First-principles data

- Mn6CaO8 (Fm-3m): PBE+U largest spin moment on one atom 4.270 μB
- Sn2GeGa (Cm): DFT (PBE) density of states within about 0.2 eV of the Fermi level 0.423 states/eV per atom, mean Fermi velocity 9.362 10⁵ m/s
- CuTe2Br (P21/c), on the lattice of CuTe2I: HSEsol theoretical smallest direct gap 1.462 eV; vs observed: unstrained CuTe2Br (P21/c): optical gap 1.2 eV (single crystal, 298 K, spectral reflectance)
- AgCu5Sn2 (Pm), +2% biaxial strain in the (010) plane: DFT-LDA density of states within about 0.2 eV of the Fermi level 0.281 states/eV per atom
- VWNbS6, 2D form: r2SCAN meta-GGA (remark: doubtful) work function 5.90 eV
- CrSBr (Pmmn), ε_[001] = +1.6%, uniaxial: B3LYP net moment 1.00 μB/atom; vs observed: unstrained CrSBr (orthorhombic layered van der Waals, Pmmn): saturation moment per atom 0.9167 μB (single crystal, in a saturating field, magnetization)
- TaZrPb2O6 (P4/mmm): optB88-vdW density of states within about 0.2 eV of the Fermi level 0.444 states/eV per atom
- ordered W0.5Mo0.5Te2 (C2/m): TASK (remark: doubtful) mean electron mass 0.54 m_e